DFT results

| Crystal | Symmetry | Functional | Remark | Result | lab value |
|---|---|---|---|---|---|
| Al4Sb3Se | Cmmm | DFT (r2SCAN) | - | mean density of states in a window of roughly ±0.2 eV centred on E_F 0.374 states/eV per atom | - |
| LiOH | R3m | BLYP | - | bulk modulus B_0 44 GPa | LiOH (P4/nmm): bulk modulus 11.4 GPa (neutron powder diffraction) |
| Cu3InSb2 | Cmcm | hybrid DFT (HSE06) | - | theoretical band gap E_g 0.0 eV | - |
| Zn4Be3S6Se | R3m | PET-OMat-S (machine-learned potential) | - | mean atomic volume 18 Å3/atom | - |
| Ba3CaHf2Se8 | P-3m1 | hybrid DFT (HSE06) | - | E_f -1.8 eV/atom | - |
| NbS2 | Fmm2 | rev-vdW-DF2 | - | theoretical band gap E_g 0.0 eV | NbS2 (P63/mmc): band gap 0 eV (a metal, no gap) |
| Pb3In4O9 | R32 | SevenNet-l3i5 (machine-learned potential) | without LO-TO splitting | highest phonon wavenumber at q = 0 (without LO–TO splitting) 614 cm^-1 | - |
| Ga2SnGeO7 | Cm | hybrid DFT (HSE06) | - | mean atomic volume 12 Å3/atom | - |